DFT results

We ran BLYP on tetragonal cadmium lead sulfide (CdPbS2) (P4/mmm) and found that its density of states within about 0.4 eV of the Fermi level is 0.176 states/eV per atom and its energy of mixing from PbS and CdS in the Fm-3m structure is 57.28 meV/atom. When rhombohedral titanium niobium selenide (Ti2NbSe6) (R-3) is calculated with HSE06+D3(BJ), the density of states within about 0.4 eV of the Fermi level is 0.341 states/eV per atom and the highest zone-centre vibration of the computed cell is 344.2 cm⁻¹. When monoclinic zirconium scandium gallium phosphide (Zr6ScGa2P3) (C2/m) is calculated with DFT-LDA, the density of states within about 0.4 eV of the Fermi level is 0.807 states/eV per atom. When cubic Mg4Sc3Ag intermetallic (Im-3m) is calculated with LDA (VWN), the density of states within about 0.4 eV of the Fermi level is 0.928 states/eV per atom. When tetragonal CdMnSn intermetallic (P4/nmm) is calculated with DFT-LDA (remark: not the ground state), the density of states within about 0.4 eV of the Fermi level is 0.794 states/eV per atom and the largest spin moment on one atom is 3.231 μB. We ran r²SCAN on rhombohedral C7Si9 (R3m) and found that its density of states within about 0.4 eV of the Fermi level is 0.208 states/eV per atom. When CrAl5 (P6322) is calculated with GGA-PBEsol, the density of states within about 0.4 eV of the Fermi level is 0.302 states/eV per atom, the shear modulus (Hill average) is 90.70 GPa, the Young's modulus (Hill average) is 216.6 GPa, the elastic constant C11 is 223.5 GPa, the elastic constant C12 is 64.94 GPa and the elastic constant C13 is 55.74 GPa. When cubic silver chromium nickel sulfide (AgCr4NiS8) (F-43m) is calculated with r²SCAN (remark: doubtful), the density of states within about 0.4 eV of the Fermi level is 0.314 states/eV per atom, the spin polarisation near the Fermi level is 74.55 %, the shear modulus (Hill average) is 34.63 GPa, the Young's modulus (Hill average) is 92.11 GPa, the elastic constant C11 is 125.5 GPa and the elastic constant C12 is 72.81 GPa. We ran r²SCAN+rVV10 on monoclinic W2O2Cl3F3 (Pm) and found that its density of states within about 0.4 eV of the Fermi level is 0.614 states/eV per atom and its highest zone-centre vibration of the computed cell is 839.1 cm⁻¹. When Ga (R-3m) is calculated with DFT-LDA, the density of states within about 0.4 eV of the Fermi level is 0.280 states/eV per atom. When orthorhombic SrCaPt2Ge2Si4 (Amm2) is calculated with GGA-PBEsol, the density of states within about 0.4 eV of the Fermi level is 0.296 states/eV per atom, the shear modulus (Hill average) is 44.07 GPa, the Young's modulus (Hill average) is 115.6 GPa, the highest zone-centre vibration of the computed cell is 419.7 cm⁻¹, the energy of mixing from CaPtGeSi2 and SrPtGeSi2 in the I4mm structure is 1.973 meV/atom and the Poisson's ratio (Hill average) is 0.312. When orthorhombic AgCuZn2 intermetallic (Pmmn) (constrained to the PdCuZn2 lattice) is calculated with r²SCAN+SOC, the density of states within about 0.4 eV of the Fermi level is 0.248 states/eV per atom. We ran HSE on trigonal barium niobium tin oxide (Ba3NbSn2O9) (P-3m1) and found that its density of states within about 0.4 eV of the Fermi level is 0.126 states/eV per atom. We ran optB86b-vdW on monoclinic RhTeS2 (C2/m) and found that its density of states within about 0.4 eV of the Fermi level is 0.328 states/eV per atom. When monoclinic Y2ScPt6Pd3 intermetallic (C2/m) (biaxially strained by +1.5% in the (010) plane, cell otherwise fixed) is calculated with HSE, the density of states within about 0.4 eV of the Fermi level is 0.471 states/eV per atom, the energy relative to the unstrained cell is 8.881 meV/atom and the mean in-plane stress, positive in tension is 5.540 GPa. We ran HISS+SOC on Ta8AlGaGe2 (P422) (-2.4% biaxial strain in the (001) plane) and found that its density of states within about 0.4 eV of the Fermi level is 0.388 states/eV per atom, its energy relative to the unstrained cell is 28.30 meV/atom and its mean in-plane stress, positive in tension is -10.93 GPa. We ran r²SCAN on trigonal titanium tantalum vanadium nitride (TiTa2V3N6) (P3m1) (constrained to the TiTa2Nb3N6 lattice) and found that its density of states within about 0.4 eV of the Fermi level is 0.233 states/eV per atom, its spin polarisation near the Fermi level is -26.42 % and its largest spin moment on one atom is 0.585 μB. When monoclinic titanium tantalum vanadium carbide (TiTaVC2) (C2) is calculated with GGA-PBEsol (remark: doubtful: it relaxed to a cell whose proportions differ from the given one's by over 8%), the density of states within about 0.4 eV of the Fermi level is 0.469 states/eV per atom, the highest zone-centre vibration of the computed cell is 817.7 cm⁻¹ and the energy of mixing from TiTa2C2 and TiV2C2 in the Immm structure is 37.49 meV/atom. We ran N12 on V5Mo (P2/m) and found that its density of states within about 0.4 eV of the Fermi level is 1.424 states/eV per atom. We ran r²SCAN on tetragonal Mg8Cu2AlZn intermetallic (P422) (-0.5% uniaxial deformation along [001]) and found that its density of states within about 0.4 eV of the Fermi level is 0.342 states/eV per atom, its energy relative to the unstrained cell is 0.192 meV/atom and its uniaxial stress, positive in tension is -0.496 GPa. When La4CdNiO4 (Cmmm) is calculated with HSE, the density of states within about 0.4 eV of the Fermi level is 0.307 states/eV per atom, the shear modulus (Hill average) is 16.35 GPa, the Young's modulus (Hill average) is 44.92 GPa, the highest zone-centre vibration of the computed cell is 513.5 cm⁻¹, the Poisson's ratio (Hill average) is 0.374 and the longitudinal speed of sound in a polycrystal is 3.679 km/s. When Sn2WMoSe8 (P3m1) (on the lattice of Sn2WMoS8) is calculated with r²SCAN+SOC, the density of states within about 0.4 eV of the Fermi level is 0.236 states/eV per atom. When cubic ZrCu4Ga intermetallic (F-43m) is calculated with DFT-LDA, the density of states within about 0.4 eV of the Fermi level is 0.592 states/eV per atom. We ran rVV10 on orthorhombic Ta3TeS (Cmcm) and found that its density of states within about 0.4 eV of the Fermi level is 0.622 states/eV per atom, its highest zone-centre vibration of the computed cell is 277.4 cm⁻¹ and its energy of mixing from Ta3Te2 and Ta3S2 in the I4/mmm structure is -12.56 meV/atom. We ran r²SCAN+D3(BJ) on monoclinic lanthanum yttrium chloride (La2YCl3) (C2/m) and found that its density of states within about 0.4 eV of the Fermi level is 0.655 states/eV per atom, its shear modulus (Hill average) is 11.83 GPa, its Young's modulus (Hill average) is 30.05 GPa, its highest zone-centre vibration of the computed cell is 261.0 cm⁻¹ and its Poisson's ratio (Hill average) is 0.270. When trigonal GaAl5N5P (P3m1) ((0001)-plane biaxial strain: +1%) is calculated with MGGAC, the density of states within about 0.4 eV of the Fermi level is 0.055 states/eV per atom. We ran HSE on monoclinic scandium hafnium zirconium phosphide (Sc3HfZr2P6) (C2/m) and found that its density of states within about 0.4 eV of the Fermi level is 0.302 states/eV per atom. We ran HSE on theta-MnN and found that its density of states within about 0.4 eV of the Fermi level is 0.205 states/eV per atom and its largest spin moment on one atom is 3.738 μB. Measurements on MnN (theta-MnN, tetragonally distorted NaCl type, I4/mmm) find an ordered moment of 3.3 μB (for Mn, 300 K, neutron powder diffraction). When orthorhombic Fe2Co2NiPt3 intermetallic (Fmmm) is calculated with GGA-PBEsol, the density of states within about 0.4 eV of the Fermi level is 0.868 states/eV per atom, the spin polarisation near the Fermi level is -39.49 %, the shear modulus (Hill average) is 119.8 GPa, the Young's modulus (Hill average) is 307.8 GPa, the highest zone-centre vibration of the computed cell is 269.9 cm⁻¹ and the largest spin moment on one atom is 2.950 μB. When tetragonal NbZn3Pt4 intermetallic (I4/mmm) is calculated with r²SCAN, the density of states within about 0.4 eV of the Fermi level is 0.560 states/eV per atom, the highest zone-centre vibration of the computed cell is 226.3 cm⁻¹ and the energy of mixing from NbPt and ZnPt in the P4/mmm structure is 152.0 meV/atom. We ran DFT-LDA on cubic PtMgIn intermetallic (F-43m) and found that its density of states within about 0.4 eV of the Fermi level is 0.422 states/eV per atom and its highest zone-centre vibration of the computed cell is 247.7 cm⁻¹. When cubic La6Sn2ON (Fm-3m) is calculated with GGA-PBEsol, the density of states within about 0.4 eV of the Fermi level is 0.794 states/eV per atom, the shear modulus (Hill average) is 43.05 GPa, the Young's modulus (Hill average) is 109.0 GPa, the highest zone-centre vibration of the computed cell is 370.4 cm⁻¹, the energy of mixing from La3SnO and La3SnN in the Pm-3m structure is -13.19 meV/atom and the Poisson's ratio (Hill average) is 0.266.